Calculated properties

compound & space group & theory & result & experiment \\
\hline
GaTeCl & Pnnm, no. 58 & HSE06 & calculated min. direct gap 3.16 eV & - \\
scandium orthophosphate (ScPO4) & Cmcm, no. 63 & HSE06 & calculated min. direct gap 5.62 eV & - \\
CuSi2P3 & Cc, no. 9 & HSE06 & calculated min. direct gap 0.97 eV & - \\
2H-tantalum ditelluride & - & r²SCAN & calculated min. direct gap 0.26 eV & - \\
cuprite-type silver(I) oxide & - & HSE06 & calculated min. direct gap 1.14 eV & band gap 1.2 eV \\
barium metaniobate (BaNb2O6) & C2/m, no. 12 & HSE06 & calculated min. direct gap 5.38 eV & BaNb2O6 (C2221): band gap 3.77 eV (powder, diffuse reflectance) \\
LiGaTeS & I212121, no. 24 & HSE06 & calculated min. direct gap 3.00 eV; calculated band gap in the presence of spin-orbit coupling 2.80 eV & - \\
Hg2BrF3 & P3m1, no. 156 & HSE06 & calculated min. direct gap 1.33 eV & - \\